Task: estimate the PBE result for Hf3ZrS8 (space group C2/m) (-0.8% strain applied along the [001] axis).
Answer: computed minimum direct energy gap 0.805 eV

Q: What does rVV10 give for hexagonal BN (-1.5% strain applied along the [1-100] axis)?
A: The V/N is 9.0 Å3/atom.
In experiments on unstrained BN (P63/mmc), the volume is 9.04 Å³/atom (diffraction).

Q: What does PBE give for NaSrP (space group P-62m) (remark: without LO-TO splitting)?
A: The highest-frequency Γ mode without LO–TO splitting is 236 cm⁻¹.

Q: What does PBEsol give for zinc-blende GaP (space group F-43m) (+1% strain applied along the [110] axis) (remark: without LO-TO splitting)?
A: The highest-frequency Γ mode without LO–TO splitting is 356 cm⁻¹.
Experimentally, unstrained GaP (F-43m) has a highest zone-centre phonon of 366 cm⁻¹ (300 K, infrared reflectivity).